Computed values

LiFeF3 (space group Cmc2_1) was studied in LDA (remark: doubtful: the gap is so narrow that the bands may be crossed or inverted), where its calculated Eg^dir equals 0.073 eV.
A sheet of HfZrO3Te (+2% uniaxial strain along a shortest lattice vector) was studied in GGA-PBE, where its strain-induced change in total energy equals 3.504 meV atom⁻¹ and its 2D uniaxial stress σ (positive in tension) equals 2.642 N/m.
Ga2S2Te (space group I4_1md) was studied in PBE0@PBE, where its calculated Eg^dir equals 3.741 eV.
Within GGA-PBE, Ag2GaAlS4 (space group Fmm2) is found to have a mass density of 4.168 g/cc and an average nearest-neighbour interatomic distance of 2.367 Å.
Within PET-MAD-S 1.6 (machine-learned potential), ZrVSiGe (space group Pm) is found to have an incompressibility of 139 GPa.
GeCr2O4 (space group I2_12_12_1) was studied in PBE+U, where its ΔHf equals -2.0 eV per atom.
When unstrained Mo (Im-3m) is measured, a = 3.146 Å (X-ray powder camera). When unstrained Mo (bcc, Im-3m) is measured, the density is 10.22 g/cm³ (293 K). molybdenum (+2.4% [111] uniaxial strain) was studied in GGA-PBEsol, where its lattice parameter along the a axis equals 3.137 Å, its mass density equals 10.33 g/cc, its average nearest-neighbour interatomic distance equals 2.697 Å, its shortest Mo nearest-neighbour distance equals 2.697 Å, its maximum first-shell bond length around molybdenum equals 2.774 Å and its strain averaged over the two transverse directions equals -0.798 %.
Within rigid-ion Morse (force field), a freestanding sheet of nickelous oxide (+1.5% equibiaxial in-plane strain) is found to have a strain-induced change in total energy of 9.044 meV atom⁻¹ and a mean normal membrane stress (tension positive) of 2.298 N/m.
Within rigid-ion Morse (force field), ordered Sn0.75Si0.25O2 (space group R-3) (+2.4% equibiaxial strain in (0001)) is found to have a cell volume per atom of 11 A^3/atom.
TiNi2AuZn2 (space group P4mm) (-1.6% equibiaxial strain in (100)) was studied in optB86b-vdW, where its electronic density of states near the Fermi level (within about 0.2 eV) equals 0.723 states/eV per atom.
Ga6PAs2Sb3 (space group Pm) (-0.75% [001] uniaxial strain) was studied in vdW-DF-cx, where its calculated VBM–CBM gap equals 0.0 eV.
Within GGA-PBE, Ti2MnFe (space group P4/mmm) (remark: without LO-TO splitting) is found to have a highest phonon wavenumber at q = 0 (without LO–TO splitting) of 341 cm⁻¹.
Within LDA, HfNbO4 (space group Pc) is found to have an electronic density of states near the Fermi level (within about 0.4 eV) of 0.405 states/eV per atom.
L12 FeAu3 was studied in WC (remark: not the ground state), where its ΔHf equals 0.2 eV per atom.
Y2PbSnO6 (space group R-3) was studied in LDA (remark: without LO-TO splitting), where its highest phonon wavenumber at q = 0 (without LO–TO splitting) equals 630 cm⁻¹.
In the lab, Rb2S (Fm-3m) at ambient pressure shows a volume of 37.31 Å³/atom (diffraction). Within PBE+D3(BJ), cubic dirubidium sulfide (at 3 gigapascals) is found to have a cell volume per atom of 34 A^3/atom.